Calculated properties

Calculations on HfTiMnCo in P4mm, tetragonal with OFR2 yield an atomic volume of 13.9 A^3/atom. With r2SCAN+SOC, we obtain for Cu₂Au in Cmcm, orthorhombic an atomic volume of 13.5 A^3/atom. Calculations on Au₂ZnCl₄ in I4̄2m, tetragonal with hybrid DFT (HSE06) yield an atomic volume of 28.4 A^3/atom. Calculations on NbW2Mo9 in Immm (-1.5% biaxial strain in the (010) plane) with DFT (PBEsol) yield an atomic volume of 15.3 A^3/atom. Calculations on CuAgSiSe₃ in P2₁, monoclinic with DFT (PBEsol) yield an atomic volume of 22.0 A^3/atom. Calculations on Cd₃MgS₂Te₂ in R3m, rhombohedral with PET-OMAD-S (machine-learned potential) yield an atomic volume of 28.8 A^3/atom. Calculations on CdMg3O4 in R3m with DFT (r2SCAN) yield an atomic volume of 12.9 A^3/atom. Calculations on Hg₃As₂Cl₂ in P1̄, triclinic with r2SCAN+D3(BJ)-ATM+SOC yield an atomic volume of 28.8 A^3/atom. Calculations on MgRh2In in R-3m with SevenNet-0 (machine-learned potential) yield an atomic volume of 16.1 A^3/atom. In the lab, unstrained GaN (P63mc) shows a volume of 11.52 Å³/atom (diffraction). With GFN1-xTB (tight binding), we obtain for alpha-GaN ((101̄0) in-plane biaxial strain of +2%) an atomic volume of 13.3 A^3/atom. With DFT (LDA), we obtain for Rb₂AuCuSe₂ in C2/m, monoclinic an atomic volume of 31.1 A^3/atom. Calculations on CdHg₃STe₃ in R3m, rhombohedral with PET-MAD-S 1.6 (machine-learned potential) yield an atomic volume of 32.9 A^3/atom. With DFT (PBEsol), we obtain for In₂GaAlO₆ in P6̄m2, hexagonal ((0001) in-plane biaxial strain of +0.8%) an atomic volume of 11.4 A^3/atom. With hybrid DFT (HSE06), we obtain for CrB-type ScSi in Cmcm, orthorhombic (under an applied pressure of 7.5 GPa) an atomic volume of 16.9 A^3/atom. With DFT (LDA), we obtain for InSbS₃ in C2/m, monoclinic ((100) in-plane biaxial strain of -0.5%) an atomic volume of 23.1 A^3/atom. With DFT (r2SCAN), we obtain for Ti₃Ta₂NbW₃Al₃ in Cmm2, orthorhombic an atomic volume of 16.4 A^3/atom. With DFT (PBEsol), we obtain for Cd₂Sn₂As₂BiSb in C2, monoclinic (uniaxially strained by -1.2% along [100]) an atomic volume of 31.4 A^3/atom. With DFT (PBEsol), we obtain for Rb₂LiAlF₆ in P3̄m1, trigonal ((112̄0) in-plane biaxial strain of -1%) an atomic volume of 14.5 A^3/atom. As measured, MgSiO3 (R-3) has a volume of 8.75 Å³/atom (diffraction). Calculations on akimotoite (MgSiO₃) in R3̄, rhombohedral with rev-vdW-DF2 yield an atomic volume of 8.9 A^3/atom. With PET-OMAD-S (machine-learned potential), we obtain for HgScAu2Si2 in P-6m2 (+1.5% biaxial strain in the (0001) plane) an atomic volume of 18.1 A^3/atom. With AM05, we obtain for SrRu₃Ga₂ in P6/mmm, hexagonal an atomic volume of 17.3 A^3/atom. With rev-vdW-DF2, we obtain for ZnRh₂NiC in P4/mmm, tetragonal an atomic volume of 12.1 A^3/atom. Experiment gives Pt3In (Pm-3m) a volume of 15.86 Å³/atom (diffraction). With DFT (PBEsol), we obtain for L12 Pt3In in Pm-3m an atomic volume of 15.9 A^3/atom. Calculations on Ir₃In₂Al in P4/mmm, tetragonal with r2SCAN-L yield an atomic volume of 15.9 A^3/atom. In the lab, Cd0.5Hg0.5O (C2/m) shows a volume of 15.04 Å³/atom (diffraction). With DFT (PBEsol), we obtain for ordered Cd₀.₅Hg₀.₅O in P6₃/mmc, hexagonal an atomic volume of 16.5 A^3/atom. With PET-OMAD-S (machine-learned potential), we obtain for MgSn2HgS4 in P2/m an atomic volume of 21.2 A^3/atom. With r2SCAN+D3(BJ)-ATM, we obtain for CdSiN2 in I-42d an atomic volume of 11.7 A^3/atom. With DFT (PBEsol), we obtain for GaAl₂B₂N₅ in R3m, rhombohedral ((0001) in-plane biaxial strain of -2.25%) an atomic volume of 8.5 A^3/atom. Calculations on Zn₆InSn in P6̄m2, hexagonal with r2SCAN+D3(BJ) yield an atomic volume of 17.2 A^3/atom. With DFT (LDA), we obtain for ordered Ga₀.₇₅Al₀.₂₅Sb in Amm2, orthorhombic an atomic volume of 27.9 A^3/atom. Calculations on YRu₆P₄ in P6̄m2, hexagonal with AM05 yield an atomic volume of 13.6 A^3/atom. With PET-OMat-S (machine-learned potential), we obtain for Ca₄Cd₄Si₃Ge in I4mm, tetragonal an atomic volume of 23.8 A^3/atom.